Computed values

ScCoGaAl₄ (P4/mmm, No. 123); r2SCAN; theoretical VBM–CBM gap: 0.00 eV
Tl₃WO₃F₃ (R3, No. 146); r2SCAN+rVV10; net magnetic moment μ: 0.00 μB/atom
LiBa₂IrGe₂ (P2₁, No. 4); PBE; formation energy from the elements: -0.50 eV atom⁻¹
YPdBr₆ (P-1, No. 2); r2SCAN+rVV10; net magnetic moment μ: 0.00 μB/atom
Rb₂MnVF₆ (Fm-3m, No. 225); r2SCAN+U; volumetric mass density: 4.34 g cm⁻³; energy relative to competing phases: 2 meV per atom
RbLaS₂ (R-3m, No. 166); HSEsol; atomic volume: 36.2 Å3/atom [lab value: volume 30.54 Å³/atom (293 K, diffraction)]
C14 Ta₂Ni₃Si; r2SCAN; net magnetic moment μ: 0.48 μB/atom
Mn₃CoGa (P2₁3, No. 198); r2SCAN (remark: the magnetic order is undecided); maximum atomic magnetic moment μ_max: 3.68 μ_B; volume magnetization μ_0M: 0.00 T; unsigned degree of spin polarisation at E_F: 0.0 %; energy change from FM to the most stable non-FM ordering: -46 meV per magnetic atom
KZnCrO₃ (R3m, No. 160), start: r²SCAN; G0W0@r2SCAN; r2SCAN+G0W0 band gap: 3.70 eV; spin-conserving E_g^dir (G0W0/r²SCAN): 3.79 eV; splitting between majority- and minority-spin conduction band minima in r²SCAN-based G0W0: 0.11 eV; valence band edge spin splitting (G0W0 on r2SCAN): 1.21 eV
Cs₂AgGaC₆ (Amm2, No. 38); GW (G0W0@r2SCAN); theoretical VBM–CBM gap: 5.16 eV
AlPCl8 (P-4); PBE; volumetric mass density: 1.42 g cm⁻³; energy relative to competing phases: -75 meV per atom; cohesion energy: 2.91 eV atom⁻¹
ScZrAl₂ (P4/mmm, No. 123); r2SCAN (remark: the magnetic order is undecided); net magnetic moment μ: 0.19 μB/atom
AuMoF₈ (I-4m2, No. 119); r2SCAN+U; formation energy from the elements: -2.03 eV atom⁻¹
CsFeO₂ (Pnma, No. 62); r2SCAN+U+rVV10; atomic volume: 18.6 Å3/atom
CsPdF₆ (R-3, No. 148); r2SCAN+rVV10; bulk elastic modulus: 23 GPa
ZnCrF₄ (P2₁/c, No. 14); r2SCAN+U (remark: the magnetic order is undecided); maximum atomic magnetic moment μ_max: 3.10 μ_B; volume magnetization μ_0M: 0.64 T; energy change from FM to the most stable non-FM ordering: 0.0 meV per magnetic atom